DFT results

HgMg₂S₂Te in P3m1 | HSE06 | volume: 26.8 Å³ per atom
Mg₄ZnS₄Se in P1 | PET-OMat-S (machine-learned potential) | lowest optical phonon at the zone centre (negative if imaginary): 96.60 cm⁻¹
Zr4Rh4SbAs3 in P-43m, -2.25% uniaxial strain along [001] | OFR2 | calculated band gap: 1.21 eV
CS2 in P42/mnm, at 2 GPa | r2SCAN+rVV10 (remark: without LO-TO splitting) | highest zone-center phonon: 1538 cm⁻¹; vs observed: CS2 (Cmce) at ambient pressure: highest zone-centre phonon 1530 cm⁻¹ (ATR infrared)
YAg₂Ga₂ in I4/mmm, pressure: 5 GPa | r2SCAN | change in volume: -4.729 %
Na3PO4 in I-42m | PBEsol (remark: doubtful) | hole mass (harmonic mean over directions): 6.800 m_e
Sn₄C₅ in C2/m, in the unit cell of Sn₄N₅ | WC | density of states within about 0.2 eV of the Fermi level: 0.533 states/eV per atom
Na₂Li₂MoO₄ in C2/m | r2SCAN | volume: 11.4 Å³ per atom